Computed values

When orthorhombic SbSe (Cmce, No. 64) is calculated with r2SCAN+D4, the formation energy from the elements is -0.23 eV atom⁻¹.
When Ag2MoO4 (Fd-3m) is measured, the formation enthalpy is -840.6 kJ/mol (298.15 K). We ran r2SCAN+U+rVV10 on cubic Ag₂MoO₄ (Fd3̄m, No. 227) and found that its formation energy from the elements is -1.21 eV atom⁻¹.
When monoclinic CuSi₂₃O₄₈ (C2, No. 5) is calculated with DFT (r2SCAN), the formation energy from the elements is -2.87 eV atom⁻¹.
We ran DFT (r2SCAN) on tetragonal CaNi₂As₂ (I4/mmm, No. 139) and found that its formation energy from the elements is -0.73 eV atom⁻¹.
Experimentally, SrHfO3 (monoclinic) has a formation enthalpy of -1783.6 kJ/mol (298 K). When cubic perovskite SrHfO₃ is calculated with DFT (r2SCAN), the formation energy from the elements is -3.61 eV atom⁻¹.
When Zr6ON2 (P-31m) is calculated with DFT (r2SCAN), the formation energy from the elements is -1.56 eV atom⁻¹.
In experiments on Si3N4 (P31c), the formation enthalpy is -828.7 kJ/mol (powder, 298.15 K, fluorine combustion calorimetry). When alpha-Si₃N₄ is calculated with r2SCAN+rVV10, the formation energy from the elements is -1.34 eV atom⁻¹.
We ran r2SCANh on tetragonal Be₇ZnSn₈As₁₆ (I4̄, No. 82) and found that its formation energy from the elements is -0.26 eV atom⁻¹.
When monoclinic KLaGeS₄ (P2₁, No. 4) is calculated with DFT (r2SCAN), the formation energy from the elements is -1.52 eV atom⁻¹.
When monoclinic Y₄PtTe (P2₁/m, No. 11) is calculated with DFT (r2SCAN), the formation energy from the elements is -1.01 eV atom⁻¹.
When orthorhombic Zr₂₃TaN₁₂ (Pmm2, No. 25) is calculated with DFT (r2SCAN), the formation energy from the elements is -1.36 eV atom⁻¹.
We ran r2SCAN+rVV10 on MgCd4Te5 (I-4) and found that its formation energy from the elements is -0.62 eV atom⁻¹.
We ran DFT (r2SCAN) on monoclinic Y₅NiS₄ (C2/m, No. 12) and found that its formation energy from the elements is -1.89 eV atom⁻¹.
When monoclinic AuV₂S₄ (Cm, No. 8) is calculated with r2SCAN+rVV10, the formation energy from the elements is -0.84 eV atom⁻¹.
When CrTi5Nb18O36 (P3) is calculated with r2SCAN+U, the formation energy from the elements is -2.79 eV atom⁻¹.
We ran r2SCAN+rVV10 on Ag3Sb4Te8 (R-3m) and found that its formation energy from the elements is -0.10 eV atom⁻¹.
We ran DFT (r2SCAN) on tetragonal Pd₅GeSb (P4/mmm, No. 123) and found that its formation energy from the elements is -0.45 eV atom⁻¹.
When Ba4Nb6O19 (I23) is calculated with r2SCAN+rVV10, the formation energy from the elements is -3.15 eV atom⁻¹.
When orthorhombic YGaS₃ (Cmcm, No. 63) is calculated with r2SCAN+rVV10, the formation energy from the elements is -1.58 eV atom⁻¹.
In experiments on Sn (α, cubic, Fd-3m), the formation enthalpy is -2 kJ/mol (relative to β-Sn). When Sn (P6/mmm) is calculated with DFT (r2SCAN), the formation energy from the elements is 0.13 eV atom⁻¹.
When LiSr7W16O48 (P1) is calculated with r2SCAN+U, the formation energy from the elements is -2.42 eV atom⁻¹.
We ran DFT (r2SCAN) on orthorhombic Ti₃Mo₃B₄ (Amm2, No. 38) and found that its formation energy from the elements is -0.71 eV atom⁻¹.
When tetragonal W₂CuAl₅ (P4̄m2, No. 115) is calculated with r2SCAN+rVV10, the formation energy from the elements is -0.18 eV atom⁻¹.
When hexagonal Ni₂TiSi (P6₃/mmc, No. 194) is calculated with DFT (r2SCAN), the formation energy from the elements is -0.70 eV atom⁻¹.